DFT results

xenotime O4PY [I4_1/amd] was studied in r2SCAN, where its heat of formation equals -3.30 eV per atom. N3NbO2Zr2 [Cmcm] was studied in r2SCAN, where its heat of formation equals -2.29 eV per atom. CaGaHg [P-6m2] was studied in r2SCAN, where its heat of formation equals -0.54 eV per atom. Within r2SCAN, alpha-CW2 [P-3m1] is found to have a heat of formation of 0.07 eV per atom. When it is measured, the formation enthalpy is -26.4 kJ/mol (298 K). Within r2SCAN, CoHoIn5 [P4/mmm] is found to have a heat of formation of -0.30 eV per atom. PtSc [P2_13] was studied in r2SCAN, where its heat of formation equals -1.21 eV per atom. As measured, PtSc (Pm-3m) has a formation enthalpy of -209.6 kJ/mol. Within r2SCAN, LiRh2P [Fm-3m] is found to have a heat of formation of -0.70 eV per atom. wurtzite-stannite CdCu2S4Si was studied in r2SCAN, where its heat of formation equals -0.64 eV per atom. Within r2SCAN+rVV10, BaSi3 [C2/m] is found to have a heat of formation of -0.17 eV per atom. Within r2SCAN, Na7(HPO4)2(PO4) [Pmn21] is found to have a heat of formation of -2.20 eV per atom. Within BEEF-vdW, BeSiYb [P4/nmm] is found to have a heat of formation of -0.35 eV per atom. AuMoZr2 [P4/mmm] was studied in r2SCAN, where its heat of formation equals -0.37 eV per atom. Within r2SCAN+rVV10, As2BeK2Zn [Pmmn] is found to have a heat of formation of -0.56 eV per atom. Within r2SCAN+D4, β-CuI [P-3m1] (NM calculation) is found to have a heat of formation of -0.17 eV per atom. In the lab, CuI (marshite, F-43m) shows a formation enthalpy of -67.8 kJ/mol (298 K). Within r2SCAN, Al3Ge2Sc3Tc [P-62m] is found to have a heat of formation of -0.72 eV per atom. Sc2O2S [P63/mmc] was studied in rev-vdW-DF2, where its heat of formation equals -3.23 eV per atom. As measured, it has a formation enthalpy of -1828 kJ/mol (hexagonal, 298 K). Al6Au2Pt [I4/mmm] was studied in r2SCAN, where its heat of formation equals -0.65 eV per atom. Within r2SCAN+rVV10, B3 BeTe is found to have a heat of formation of -0.46 eV per atom. Within r2SCAN+rVV10, Br6Cs2Pd [P-3m1] is found to have a heat of formation of -1.15 eV per atom. HgPtS2 [P2_1/c] was studied in r2SCAN+rVV10, where its heat of formation equals -0.37 eV per atom. Within r2SCAN+D4, AgIO3 [Pbca] is found to have a heat of formation of -0.35 eV per atom. As measured, AgIO3 (Pca21) has a formation enthalpy of -171.1 kJ/mol (298 K). Ge2MgO8Sr3 [C2/c] was studied in r2SCAN, where its heat of formation equals -2.70 eV per atom. Within r2SCAN, LaPt2B [P6222] is found to have a heat of formation of -1.01 eV per atom. CSc2Tl2 [P-3m1] was studied in PBEsol, where its heat of formation equals -0.46 eV per atom. Cs2SnTe5 [I4/mcm] was studied in r2SCAN, where its heat of formation equals -0.68 eV per atom. Within PBEsol, CuSi2Sr2Zn [P-6m2] is found to have a heat of formation of -0.41 eV per atom. HgLi4P2 [R3m] was studied in r2SCAN, where its heat of formation equals -0.61 eV per atom. Within r2SCAN+rVV10, BrCaN [C2/m] is found to have a heat of formation of -1.47 eV per atom. Within r2SCAN, B2BeO4 [R-3] is found to have a heat of formation of -2.71 eV per atom. AlZn [P6_3/mmc] was studied in r2SCAN, where its heat of formation equals 0.03 eV per atom. Within r2SCAN, CrHo2O6 [C2/c] is found to have a heat of formation of -3.03 eV per atom. Within r2SCAN, LiTiB4 [P6/mmm] is found to have a heat of formation of -0.57 eV per atom.